compound  symmetry  case  theory  remark  calculated smallest direct gap [eV]  experimental value
gallium(III) phosphide  -  -  HSE06@PBE  -  2.720  smallest direct gap 2.74 eV (approximate)
aluminium nitride  -  (10-10) surface plane, t_film = 16.2 Å  SCAN  -  3.307  bulk AlN (2H, P63mc): band gap 6.2 eV (300 K)
hafnium dioxide  -  slab cut parallel to the (001) plane, ≈8-Å-thick layer  HSE  -  5.778  -
rhombohedral FePSe3  R-3  -  r²SCAN+rVV10  doubtful: it relaxed to a cell whose proportions differ from the given one's by over 8%  0.637  FePSe3 (rhombohedral, R-3): optical gap 1.3 eV
rhombohedral Zn4CdSe3Te2  R3m  (11-20) surface plane, t_film = 6.2 Å  optB88-vdW  -  1.984  -
α-cristobalite silicon dioxide  P41212  (001) surface plane, t_film = 8.8 Å  LDA  -  3.498  bulk SiO2 (P42/mnm): optical gap 8.75 eV (single crystal, 290 K, optical absorption threshold)
GaN  -  (10-10) film, about 11 Å thick, with In for the outermost Ga  HSE06@PBE  -  1.385  -
monoclinic ordered Sc0.6Al0.4N  C2/m  (100) surface plane, t_film = 13.3 Å  GGA-PBE  -  0.349  -